Calculated properties

* trigonal SrGaSiH in P3m1: r2SCAN+D3(BJ) calculated smallest direct gap 1.497 eV
* LiF, under 5 GPa pressure: PBE0 calculated smallest direct gap 12.92 eV; vs experiment: LiF (Fm-3m) at ambient pressure: band gap 13.7 eV (single crystal, direct)
* half-Heusler ScNiSb in F-43m, at 7.5 GPa: DFT-HSE06 calculated smallest direct gap 1.740 eV
* rutile GeO2 in P42/mnm, -1.5% equibiaxial strain in (001): DFT-PBE calculated smallest direct gap 1.334 eV; vs experiment: unstrained GeO2 (rutile, P42/mnm): band gap 4.68 eV (10 K, optical absorption)
* cubic CsAu in Pm-3m, -3.6% axial strain along [001] at fixed cross-section: HSE06@PBE calculated smallest direct gap 1.381 eV
* tetragonal YScN2 in P-4m2, cell parameters taken from YGaN2: DFT-r2SCAN calculated smallest direct gap 2.407 eV
* trigonal MgZnSe2 in P3m1, -0.5% equibiaxial strain in (0001): HSE06@PBE calculated smallest direct gap 2.674 eV
* GaAs, -3% biaxial (001) strain at constant perpendicular cell length: DFT-HSE06 calculated smallest direct gap 1.864 eV; vs experiment: unstrained GaAs (F-43m): band gap 1.4 eV (300 K)